Calculated properties

Formula, Space group, System, Method, Remark, Result, lab value
ScTiP2, "R-3m, rhombohedral", -, r2SCAN+rVV10, -, net magnetization 0.00 μB per atom, -
LiAl7O2N6, P-3m1, -, DFT-r2SCAN, -, equilibrium crystal shape (ECS) elongation 1; equilibrium crystal shape (ECS) flatness 2.38; area fraction of the dominant facet family in the Wulff shape 56 %; surface energy weighted by Wulff facet area fractions 1.53 J/m^2; E_f of a 5 nm nanoparticle -1.706 eV/atom; sphericity (Wulff construction) 0.79, -
Na2LiAgP2O7, C2221, -, r2SCAN+rVV10, -, theoretical bandgap 3.39 eV, -
Sb2Te2S, "R-3m, rhombohedral", -, r2SCAN+D4, -, G-modulus 18 GPa; modulus of elasticity 45 GPa, -
NiCu17Ge2, "Pmm2, orthorhombic", (001)-oriented surface, RPBE, -, E_ads(H) from RPBE -0.46 eV; DFT-RPBE OH adsorption energy -0.17 eV; RPBE adsorption energy difference ΔE_H − ΔE_OH -0.29 eV, -
Sr8CrNb15O48, "P1, triclinic", -, DFT-r2SCAN, -, mass density 5.10 g/cm3; E_hull (compound itself excluded from the hull) 19 meV atom⁻¹; atomization energy per atom 6.55 eV/atom, -
V5Ge3, I4/mcm, -, DFT-r2SCAN, -, G-modulus 113 GPa; modulus of elasticity 268 GPa, -
ScZrN2, "P4/nmm, tetragonal", (110)-oriented surface, DFT-r2SCAN, -, workfunction 2.08 eV, -
CsSe4S5, P1, -, r2SCAN+rVV10, -, V/N 29.7 Å³/atom, -
CaGd3N4, "Pm-3m, cubic", -, DFT-r2SCAN, -, mass density 7.76 g/cm3; E_hull (compound itself excluded from the hull) 72 meV atom⁻¹; atomization energy per atom 5.64 eV/atom; DOS at the Fermi level 0.32 per eV per atom, -
Cs8Zr4Ti6Ge6O35Te, "P1, triclinic", -, DFT-HSE06, -, theoretical bandgap 3.38 eV, -
cuprite Cu2O, -, "face: (1 1 1), rich: O", r2SCAN+rVV10, -, "(111) surface energy γ for the lowest-energy termination at the oxygen-rich limit 0.76 J/m^2; (111) work function (most stable termination, O-rich limit) 5.24 eV", -
thiospinel CuIr2S4, -, (110)-oriented surface, r2SCAN+rVV10, -, γ_surf 1.29 J/m^2, -
zircon LuVO4, -, -, r2SCAN+rVV10, -, formation energy from the elements -3.29 eV/atom, -
Na2MnTeO6, "P-31c, trigonal", -, r2SCAN+rVV10, -, G-modulus 52 GPa; modulus of elasticity 132 GPa, -
Cs2SnTe3, C2/m, (11-1) surface, DFT-r2SCAN, -, VBM depth below vacuum 4.52 eV, -
CuInS2, Cm, (010) surface, DFT-r2SCAN, -, "E_ad (intact H2, r2SCAN) -0.08 eV", -
KNaIn2Te4, "P4/mcc, tetragonal", -, r2SCAN+rVV10, -, formation energy from the elements -0.80 eV/atom, -
SnSb2Te4, "R-3m, rhombohedral", -, optB86b-vdW, -, formation energy from the elements -0.17 eV/atom, "formation enthalpy -143.6 kJ/mol (powder, 298 K, EMF of concentration cells)"
Ag4(SO4)Te, P213, -, DFT-r2SCAN, -, bulk modulus B_0 44 GPa, -
TiWN3, "Cmcm, orthorhombic", -, DFT-PBEsol, -, V/N 10.0 Å³/atom, -
Nb6O, "P42/mnm, tetragonal", (113)-oriented surface, DFT-r2SCAN, -, workfunction 4.26 eV, -
HAsO3, C2/c, -, rev-vdW-DF2, -, net magnetization 0.00 μB per atom, -
NaYSn, "P63/mmc, hexagonal", -, DFT-r2SCAN, -, mass density 4.75 g/cm3; E_hull (compound itself excluded from the hull) -4 meV atom⁻¹; atomization energy per atom 3.43 eV/atom; DOS at the Fermi level 0.08 per eV per atom, -
Ti6Fe7Al16, "Fm-3m, cubic", -, DFT-r2SCAN, -, bulk modulus B_0 122 GPa, -
pyrochlore Tl2Mn2O7, -, (211)-oriented surface, DFT-r2SCAN, -, γ_surf 1.31 J/m^2, -
ThSn2S4, "I4/mmm, tetragonal", -, HSE06+D3, -, formation energy from the elements -1.19 eV/atom, -
Cu5AuGe5BO18, "P1, triclinic", -, r2SCAN+U, -, energy gain of the FM state over the most stable alternative spin configuration -20 meV per magnetic atom, -
Ba3In2O6, "I4/mmm, tetragonal", (001)-oriented surface, the study of adsorption in HSE06+D4 (starting from r2SCAN's structures), -, adsorption energy E_ads of CO calculated using HSE06 with the D4 dispersion correction -0.53 eV, -
SrZnO2, "P4/mmm, tetragonal", -, DFT-HSE06, -, theoretical bandgap 0.60 eV, "SrZnO2 (Pnma): band gap 3.95 eV (nanostructure, optical absorption edge)"
YMo4Ge2, "Pnnm, orthorhombic", (110)-oriented surface, "PET-MAD, on structures that it relaxed and DFT didn't", "on the Mo side of (110), next to Mo", "N2 dissociation barrier from the adsorbed state, with energies and relaxed structures from a machine-learned interatomic potential 0.63 eV; energy of the N2 dissociation transition state, optimised and evaluated with a machine-learned interatomic potential -0.52 eV; MLIP energy of adjacent coadsorbed N2 fragments (MLIP-relaxed structures) -1.33 eV", -
TaPd2Cu, I4/mmm, -, DFT-r2SCAN, -, bulk modulus B_0 219 GPa, -